Computed values

RuFeBr6 in R3, sheet, 1 layer | rev-vdW-DF2 (remark: doubtful) | density of electronic states g(E) within roughly 0.2 eV on either side of the Fermi level 1.298 states/eV per atom | spin polarization P close to the Fermi level 18.25 % | maximum spin magnetic moment on a single atom 3.565 Bohr magnetons
rock salt CaSe in Fm3̄m | r²SCAN | compression modulus 52 GPa [lab value: bulk modulus 52 GPa (298 K, isothermal)]
Sn₂Si₄C₅Ge in Cm | r²SCAN | theoretical band gap 0.00 eV
AlCr₃O₄Cl₄ in Amm2, nanosheet, 1 layer | rev-vdW-DF2 | cleaving energy 0.22 J m-2
ordered Ga₀.₅Al₀.₅P₀.₅Sb₀.₅ in R3m, neutral gallium antisite on the aluminum site, 28-atom cell | GGA-PBE | mean outward NN displacement Δr around the defect -0.003 Å | displacement d_max of the most displaced host atom 0.019 Å
SnAuCu in I4/mmm, neutral gold antisite on the copper site, 30-atom cell, from the pure elements | GGA-PBEsol | formation energy E_f 0.14 eV
ZnGeCl₆, neutral missing zinc atom in a sheet, 32-atom cell, from the pure elements | WC | formation energy E_f 5.30 eV
GeSiN₂O in P1, neutral silicon antisite on the germanium site, 30-atom cell, from the pure elements | DFT-LDA (remark: doubtful: it includes the strain energy of another functional's geometry) | formation energy E_f -2.73 eV
Li2Sc2Te3Se in R3m | revPBE | mean atomic volume 33.3 Å³ per atom
NiPtGeSi (100) in Pmn2₁, 5.3 Å film | GGA-PBE (remark: doubtful: it includes the strain energy of another functional's geometry) | E_surf 1.41 J m-2
ZrRuP in Pnma, (010) surface, 3.9 Å film | vdW-DF-C09 (remark: doubtful: it includes the strain energy of another functional's geometry) | E_surf 2.71 J m-2
Cd2TeS in P-4m2, neutral Te vacancy, 32-atom cell, from the pure elements | GGA-PBE | formation energy E_f 2.06 eV
chalcopyrite InCuS₂ (110), 7.9 Å film | r²SCAN (remark: doubtful: it includes the strain energy of another functional's geometry) | E_surf 0.51 J m-2
Al₅In₂ in C2/m | PBEsol+D3(BJ) | density of electronic states g(E) within roughly 0.2 eV on either side of the Fermi level 0.398 states/eV per atom
WC-type MoP (112̄0), 6.4 Å film | GGA-PBEsol | E_surf 2.65 J m-2
Al₂O₃ (112̄0) in R3m, 7.5 Å film | GGA-PBEsol | ionization energy 6.72 eV
Te₂MoO₉ in P3̄m1 | PET-OMat-S (machine-learned potential) | stiffness matrix element C44 191.2 GPa | Γ-point frequency of the computational cell's topmost phonon branch 930.4 1/cm
NbTiS4 in P-6m2, neutral S vacancy (next to 3 Ti), 24-atom cell | r²SCAN+D3(BJ) | mean outward NN displacement Δr around the defect 0.270 Å
TaC, thin film exposing the (110) face, about 9 Å thick, with V for the outermost Ta | r²SCAN | work function φ 4.43 eV
Mg4SnGe in P4/mmm, N substituting for Ge, 1 in 4 | GGA-PBEsol | unit-cell parameter a 4.621 Å | c 6.514 Å | average bond length at the dopant site (8 nearest neighbors) 2.894 Å | relative variation of the volume per atom -0.997 %
ordered Sb₂Se₁.₅S₁.₅ in P2/m, nanosheet, 1 layer | PBEsol+D3(BJ) | theoretical band gap 0.53 eV [lab value: Sb2Se1.5S1.5 (alloy, Pnma): band gap 1.33 eV (nanostructure, optical absorption)]
Ga₃As₂Sb in Cm | GGA-PBE | unit-cell parameter a 7.229 Å | b-axis length 12.53 Å | c 4.181 Å
wurtzite CuI | PBE+D3 | mean atomic volume 28.0 Å³ per atom [lab value: volume 28.51 Å³/atom (diffraction)]
CrB-type NiHf (001), 8.1 Å film | GGA-PBE | work function φ 4.02 eV